crystal & symmetry & case & experiment & method & remark & result \\
\hline
Sn2BiSbSe5 & Cmc21 & - & - & DFT-PBEsol & - & lattice constant a 4.044 Å; lattice constant b 17.46 Å; lattice constant c 14.37 Å; density 6.304 g/cm³; mean distance to the nearest neighbour 2.836 Å \\
cubic In$_2$NiO$_4$ & Fd-3m, cubic & without spin polarization & - & DFT-r2SCAN & - & lattice constant a 8.906 Å; density 6.626 g/cm³; mean distance to the nearest neighbour 2.050 Å \\
monoclinic Ni$_6$PdCo$_2$ & C2/m, monoclinic & - & - & DFT-r2SCAN & - & lattice constant a 7.932 Å; lattice constant b 3.519 Å; lattice constant c 7.537 Å; density 9.573 g/cm³; mean distance to the nearest neighbour 2.447 Å; β of the conventional cell 108.1 ° \\
cubic PdFe & Pm-3m, cubic & - & - & DFT-PBEsol & not the ground state & lattice constant a 3.007 Å; density 9.911 g/cm³; mean distance to the nearest neighbour 2.604 Å \\
cubic GaCoFeV & F-43m, cubic & - & a = 5.806 Å (polycrystal, 295 K, powder XRD) & DFT-r2SCAN & doubtful & lattice constant a 5.705 Å; density 8.422 g/cm³; mean distance to the nearest neighbour 2.470 Å \\
scheelite-type BaWO4 & I41/a & -1.2% uniaxial strain along [001] & unstrained BaWO4 (tetragonal, I41/a): a = 5.613, c = 12.72 Å, density 6.4 g/cm³ & DFT-HSE06 & - & lattice constant a 5.679 Å; lattice constant c 12.56 Å; density 6.315 g/cm³; mean distance to the nearest neighbour 1.942 Å; shortest distance from O to its first shell of neighbours 1.783 Å; longest distance from O to its first shell of neighbours 1.783 Å \\
orthorhombic V$_3$GeN & Cmcm, orthorhombic & under biaxial strain of +2.4% in the (001) plane & - & DFT-r2SCAN & - & lattice constant a 3.102 Å; lattice constant b 10.27 Å; lattice constant c 7.583 Å; density 6.585 g/cm³; mean distance to the nearest neighbour 2.105 Å; shortest distance from V to its first shell of neighbours 1.940 Å \\
cubic Rn & Im-3m, cubic & - & - & HSE06+D3 & - & lattice constant a 5.357 Å; density 4.796 g/cm³; mean distance to the nearest neighbour 4.639 Å; shortest distance from Rn to its first shell of neighbours 4.639 Å; longest distance from Rn to its first shell of neighbours 4.639 Å \\